tetragonal Ni2ScSi3 (I4/mmm)
functional: r²SCAN
ε at σ_max in tension: 17 %
c-axis ideal tensile strength σ_ideal: 25.6 GPa

Ti8CN7 (Fm-3m)
functional: a Pourbaix diagram (r2SCAN, with tabulated energies of ions and oxides)
fraction of atoms, not counting oxygen and hydrogen, that pass into solution or the gas phase at pH 0 and a potential of 0 V: 100 %
PBR based on oxygen-containing solid products (pH 0, 0 V): 0.0
ΔG_pbx (pH 0, 0 V): 1.21 eV/atom

orthorhombic Mg2AsN3 (Cmc21)
functional: derived from diffusion Monte Carlo on cohesion (with LDA's fixed nodes) and from the RPA on formation and cohesion (on r2SCAN's orbitals)
RPA underbinding in the cohesive energy: 0.16 eV/atom

monoclinic CoCaBaN2 (C2/m), (11-2) face
functional: r²SCAN
γ_surf: 0.69 J m⁻²